Calculated properties

Crystal	Space group	Case	lab value	Theory	Remark	Result
Pt3NiSi4	P21/m	+1.2% shear strain between [100] and [010]	-	DFT-PBEsol	-	calculated band gap 0.00 eV
iron(III) tantalate	P2$_1$/c	under uniaxial strain of -1.2% in the [100] direction	-	DFT-PBE	-	longest Fe–X distance (X = first-shell neighbor) 2.057 angstrom; mean transverse normal strain 0.400 %
Cu3Al	P4/mmm	-	-	DFT-PBEsol	-	electronic density of states near the Fermi level (within about 0.2 eV) 0.299 states/eV per atom; average v$_F$ 10.18 10⁵ m/s
TiCo$_6$Ge$_3$Si$_3$	P3m1	under biaxial strain of -3% in the (0001) plane	-	DFT-PBEsol	-	total magnetic moment per atom 0.03 μ_B/atom
α-quartz SiO2	P3221	at 10 GPa	SiO2 (P3221) at ambient pressure: volume = 12.56 Å³/atom (diffraction)	CHGNet 0.3.0+D3(BJ) (machine-learned potential)	-	atomic volume 10.4 Å3/atom
CdFeOTe	Cmmm	-	-	DFT-PBEsol	-	D$_{calc}$ 7.277 g/cc; average nearest-neighbor distance ⟨d$_{NN}$⟩ 2.544 angstrom; a-axis lattice constant 7.431 angstrom; unit-cell edge length b 11.02 angstrom; c lattice constant 3.478 angstrom; average of the 6 shortest interatomic distances from the O site 2.614 angstrom
Nb$_2$TiRe	P2/m	-	-	DFT-PBEsol	-	atomic volume 16.2 Å3/atom
Pb$_2$ZnTe$_3$	I$\bar{4}$m2	cell parameters taken from Cd$_2$ZnTe$_3$	-	DFT-PBEsol	doubtful	electronic density of states near the Fermi level (within about 0.2 eV) 0.143 states/eV per atom
δ′-NbN	P63/mmc	-	volume = 10.55 Å³/atom (diffraction)	DFT-PBE	-	atomic volume 10.8 Å3/atom
BaHgSe$_2$	R$\bar{3}$m	-	-	DFT-PBEsol	-	hole effective mass (harmonic mean over directions) 0.708 m0; stiffness matrix element C11 24.02 GPa; stiffness matrix element C12 18.99 GPa; stiffness matrix element C13 21.80 GPa; stiffness matrix element C33 55.55 GPa; stiffness matrix element C44 1.20 GPa
ZrSi3O8	R3m	at 1.5 GPa	-	DFT (LDA)	-	atomic volume 19.3 Å3/atom
WMoSi$_4$	P2	under biaxial strain of -0.8% in the (001) plane	-	DFT-PBEsol	-	a-axis lattice constant 4.546 angstrom; unit-cell edge length b 6.537 angstrom; c lattice constant 7.969 angstrom; D$_{calc}$ 8.249 g/cc; average nearest-neighbor distance ⟨d$_{NN}$⟩ 2.539 angstrom; shortest Si nearest-neighbour distance 2.529 angstrom
KLiNb2O6	R3	-	-	optB88-vdW	-	effective mass of electrons 1.41 m0
In3GaAlSb5	Cm	+0.5% uniaxial strain along [100]	-	DFT-PBE	-	atomic volume 33.9 Å3/atom
AgBiS2	R-3m	+1.2% uniaxial strain along [11-20]	unstrained AgBiS2 (phase not stated): band gap = 0.9 eV (reflectivity)	DFT-PBEsol	-	calculated band gap 0.26 eV
YScIn$_2$N$_4$	Cm	under biaxial strain of -1% in the (100) plane	-	DFT-r2SCAN	-	a-axis lattice constant 11.05 angstrom; unit-cell edge length b 3.294 angstrom; c lattice constant 5.653 angstrom; D$_{calc}$ 6.858 g/cc; average nearest-neighbor distance ⟨d$_{NN}$⟩ 2.288 angstrom; shortest N nearest-neighbour distance 2.231 angstrom
B33 CuZr	-	-	-	EAM (force field)	doubtful: it relaxed to a cell whose proportions differ from the given one's by over 8%	atomic volume 18.2 Å3/atom
ZrPtGe$_2$Si$_2$	C2	-	-	DFT (LDA)	-	calculated band gap 0.00 eV
O8SeSnTe	P3m1	-	-	DFT-PBE	doubtful	hole effective mass (harmonic mean over directions) 4.898 m0
LaSb5O12	R-3m	-	a = 7.271, c = 16.467 Å (293 K, diffraction)	DFT-PBEsol	-	a-axis lattice constant 7.320 angstrom; c lattice constant 16.50 angstrom; D$_{calc}$ 6.115 g/cc; average nearest-neighbor distance ⟨d$_{NN}$⟩ 2.030 angstrom; shortest O nearest-neighbour distance 1.991 angstrom; longest O–X distance (X = first-shell neighbor) 1.993 angstrom
PdPt$_2$NiSi$_4$	Pm	-	-	PBEsol+SOC	-	electronic density of states near the Fermi level (within about 0.2 eV) 0.286 states/eV per atom
LiAg$_5$Sn$_2$	Pm	-	-	DFT-PBEsol	-	a-axis lattice constant 5.106 angstrom; unit-cell edge length b 4.717 angstrom; c lattice constant 5.870 angstrom; D$_{calc}$ 9.206 g/cc; average nearest-neighbor distance ⟨d$_{NN}$⟩ 2.877 angstrom; conventional unit cell angle β 90.50 °
calcium magnesium metasilicate diopside	-	+2% biaxial (001) strain at constant perpendicular cell length	-	DFT-r2SCAN	-	effective mass of electrons 0.45 m0
BaCdC$_2$O$_6$	R$\bar{3}$m	-	-	MACE-MPA-0 (machine-learned potential)	-	Hill-averaged shear modulus G$_H$ 20.10 GPa; Young's modulus (Voigt–Reuss–Hill average) 54.67 GPa; stiffness matrix element C11 126.4 GPa; stiffness matrix element C12 57.73 GPa; stiffness matrix element C13 41.86 GPa; stiffness matrix element C33 76.32 GPa
SrHfI$_2$	P$\bar{3}$m1	-	-	DFT-PBEsol	-	a-axis lattice constant 3.706 angstrom; c lattice constant 9.400 angstrom; D$_{calc}$ 7.723 g/cc; average nearest-neighbor distance ⟨d$_{NN}$⟩ 3.067 angstrom
ScInGa$_2$O$_6$	P$\bar{3}$m1	-	-	DFT (LDA)	-	calculated direct gap E$_g$,dir 2.249 eV
NbWS$_2$Se$_2$	P3m1	under biaxial strain of -0.8% in the (0001) plane	-	DFT (LDA)	-	atomic volume 18.5 Å3/atom
ScCu$_2$InO$_4$	P$\bar{3}$m1	+2% strain along [1$\bar{1}$00], no Poisson relaxation	-	DFT-PBE	-	calculated band gap 0.57 eV
InAlN$_2$	P3m1	under uniaxial strain of +3% in the [0001] direction	Al0.5In0.5N (alloy, wurtzite, P63mc): optical gap = 2.56 eV (film, sputtered on sapphire, degenerate n-type 10^20-10^21 cm-3, Burstein-Moss shifted)	DFT-PBEsol	-	calculated direct gap E$_g$,dir 0.416 eV
ZnHgI$_4$	P$\bar{4}$m2	under uniaxial strain of -0.8% in the [100] direction	-	PBE+D3(BJ)	-	atomic volume 37.6 Å3/atom
Sn3GeO8	I-42m	+2.4% biaxial strain in the (001) plane	-	DFT-PBEsol	-	strain perpendicular to the (001) plane -2.075 %
Sn4Ge7Si	P3m1	-	-	optB88-vdW	doubtful: it includes the strain energy of another functional's geometry	formation energy per atom 0.13 eV per atom